When huntite-type YAl3B4O12 is calculated with r2SCAN+rVV10, the average volume per atom is 8.9 Å^3/atom. When YAl3B4O12 (R32) is measured, the volume is 9.03 Å³/atom (diffraction).

We ran linear response in PBEsol on Cd2Ba (No. 74) and found that its λep is 0.40.

We ran PBEsol against the same structure on LiBF4 (I41/amd) (compare: structure) and found that its PBEsol total energy minus that of the lower structure in the attempt's report is 38 meV atom⁻¹.

When Ac3Ir (R-3m) is calculated with r²SCAN, the density ρ is 8.88 g cm⁻³, the formation energy with respect to competing phases is 77 meV atom⁻¹, the crystal binding energy relative to isolated atoms is 4.85 eV atom⁻¹ and the total DOS at the Fermi energy is 0.82 per eV per atom.

When Li3CN5 (No. 67) is calculated with r²SCAN, the density ρ is 1.49 g cm⁻³, the formation energy with respect to competing phases is 58 meV atom⁻¹ and the crystal binding energy relative to isolated atoms is 4.49 eV atom⁻¹.

We ran GGA-PBEsol on D022 TlPd3 and found that its ω_log (with SOC) is 12.3 meV and its electron–phonon coupling constant times mean square phonon energy, including spin–orbit coupling is 26 meV².

We ran r²SCAN on NbScO4 (No. 141) and found that its high-frequency relative permittivity is 4.36, its minimum optical vibrational frequency is -68 cm^-1 and its frequency of the highest optical mode at the Γ point (LO–TO splitting included) is 930 cm^-1.

When CeLi2I2Cl4 (No. 12) is calculated with r2SCAN+rVV10, the computed bandgap is 0.95 eV.

We ran r2SCAN+rVV10 on brannerite-type CdV2O6 (C2/m) and found that its Raman efficiency of the most intense line between 700 and 1400 cm⁻¹ is 2215.9 10⁻⁹ per cm and steradian and its Raman efficiency summed over all non-longitudinal modes between 700 and 1400 cm⁻¹ is 2502.6 10⁻⁹ per cm and steradian.

When CuRuLiSi (No. 131) is calculated with r²SCAN, the density ρ is 7.16 g cm⁻³, the formation energy with respect to competing phases is 26 meV atom⁻¹, the crystal binding energy relative to isolated atoms is 4.48 eV atom⁻¹ and the total DOS at the Fermi energy is 0.28 per eV per atom.

We ran PBEsol with the coupling to phonons on PbTh2Sb (No. 166) and found that its electronic specific heat coefficient γ is 7.29 mJ/(mol K²).

When RhTcHf2 (No. 225) is calculated with r²SCAN, the formation enthalpy is -0.83 eV atom⁻¹.

When Ca2Tl2N (P-3m1) is calculated with r2SCAN+rVV10, the formation enthalpy is -0.70 eV atom⁻¹.

When YBr4O(ClO2) (P-1) is calculated with r2SCAN, of the electrons alone, the birefringence Δn is 0.747 and the refractive index is 2.093.

We ran r²SCAN on K2GeBr6 (Fm-3m) and found that its computed bandgap is 0.93 eV.

We ran r²SCAN on NaAgY2S4 (R-3m) and found that its electron band mass is 0.87 m0.

We ran r²SCAN on NiSeS (No. 198) and found that its density ρ is 5.59 g cm⁻³, its formation energy with respect to competing phases is 18 meV atom⁻¹ and its crystal binding energy relative to isolated atoms is 3.74 eV atom⁻¹.

When GaCa2SiC6 (No. 160) is calculated with r²SCAN, the computed bandgap is 0.00 eV.

When Cd2S2O4 (No. 122) is calculated with r²SCAN, the average volume per atom is 17.9 Å^3/atom.

We ran r²SCAN on Zn3P2F2 (No. 164) and found that its formation enthalpy is -1.02 eV atom⁻¹.

When GaIr2Li (No. 225) is calculated with GGA-PBE, the spin polarization of the current (negative for minority spin) is 0.0 %.

When Pd2Mg2Sr (No. 62) is calculated with r²SCAN, the average volume per atom is 22.5 Å^3/atom.

We ran HSE on UBaO2Br6 (No. 2) and found that its computed bandgap is 2.81 eV.

When Lu2Se2ClF (No. 63) is calculated with rev-vdW-DF2, the net spin moment is 0.00 Bohr magnetons per atom.